Computed values

PET-OMAD-S (machine-learned potential) run on ZrLu3P4 (Pm-3m, cubic) finished: polycrystalline longitudinal sound velocity = 4.352 km/s, polycrystalline shear wave velocity = 2.425 km/s, θ_D from the mean sound velocity = 299.1 K
PET-OMAD-S (machine-learned potential) run on double perovskite BiYBa2O6 (Fm-3m, cubic) finished: polycrystalline longitudinal sound velocity = 5.505 km/s, polycrystalline shear wave velocity = 3.129 km/s, θ_D from the mean sound velocity = 413.2 K
MACE-MPA-0 (machine-learned potential) run on CSiO4 (F-43m) finished: polycrystalline longitudinal sound velocity = 11.40 km/s, polycrystalline shear wave velocity = 5.748 km/s, θ_D from the mean sound velocity = 806.4 K
LDA run on Al3PAs2 (Imm2, orthorhombic) finished: polycrystalline longitudinal sound velocity = 6.422 km/s, polycrystalline shear wave velocity = 3.652 km/s, θ_D from the mean sound velocity = 434.6 K
LDA run on antifluorite Mg2Ge, same cell size and shape as Mg2Si finished: polycrystalline longitudinal sound velocity = 6.099 km/s, polycrystalline shear wave velocity = 3.789 km/s, θ_D from the mean sound velocity = 454.8 K [experimental value: unstrained Mg2Ge (Fm-3m): Debye temperature = 488 K (calorimetric, specific heat)]
LDA run on GaAlAsSb (I212121) finished: polycrystalline longitudinal sound velocity = 4.860 km/s, polycrystalline shear wave velocity = 2.797 km/s, θ_D from the mean sound velocity = 316.1 K
r²SCAN run on TaN (P63/mmc) finished: polycrystalline longitudinal sound velocity = 6.470 km/s, polycrystalline shear wave velocity = 3.748 km/s, θ_D from the mean sound velocity = 561.3 K
MACE-MPA-0 (machine-learned potential) run on Sr2TiFeO6 (Fm-3m), on the lattice of Sr2RuFeO6 finished: polycrystalline longitudinal sound velocity = 6.643 km/s, polycrystalline shear wave velocity = 3.626 km/s, θ_D from the mean sound velocity = 518.2 K
PET-OMat-S (machine-learned potential) run on V4CN3 (Pm-3m, cubic), same cell size and shape as Ti4CN3 finished: polycrystalline longitudinal sound velocity = 8.155 km/s, polycrystalline shear wave velocity = 4.915 km/s, θ_D from the mean sound velocity = 757.5 K
PET-OMAD-S (machine-learned potential) run on GaP, same cell size and shape as InP finished: polycrystalline longitudinal sound velocity = 4.582 km/s, polycrystalline shear wave velocity = 3.270 km/s, θ_D from the mean sound velocity = 358.4 K [experimental value: unstrained GaP (zincblende, F-43m): Debye temperature = 460 K (300 K)]
PET-OMat-S+D3(BJ) (machine-learned potential) run on HgLu2S4 (Fd-3m, cubic) finished: polycrystalline longitudinal sound velocity = 3.936 km/s, polycrystalline shear wave velocity = 1.933 km/s, θ_D from the mean sound velocity = 224.3 K
MACE-MPA-0 (machine-learned potential) run on Sc4ZnMgO8 (F-43m, cubic) finished: polycrystalline longitudinal sound velocity = 7.938 km/s, polycrystalline shear wave velocity = 4.272 km/s, θ_D from the mean sound velocity = 616.0 K
GGA-PBE run on Al4AsSb2P (Pm, monoclinic) finished: polycrystalline longitudinal sound velocity = 5.346 km/s, polycrystalline shear wave velocity = 3.064 km/s, θ_D from the mean sound velocity = 341.9 K
LDA run on WTa (Pm-3m, cubic) finished: polycrystalline longitudinal sound velocity = 4.637 km/s, polycrystalline shear wave velocity = 2.207 km/s, θ_D from the mean sound velocity = 292.1 K
PET-OMAD-S (machine-learned potential) run on Ag3Au (Pm-3m, cubic), same cell size and shape as AuZn3 finished: polycrystalline longitudinal sound velocity = 4.853 km/s, polycrystalline shear wave velocity = 2.241 km/s, θ_D from the mean sound velocity = 308.1 K
LDA run on BiInLi2 (Fm-3m, cubic), at 2 GPa finished: polycrystalline longitudinal sound velocity = 3.185 km/s, polycrystalline shear wave velocity = 1.702 km/s, θ_D from the mean sound velocity = 209.6 K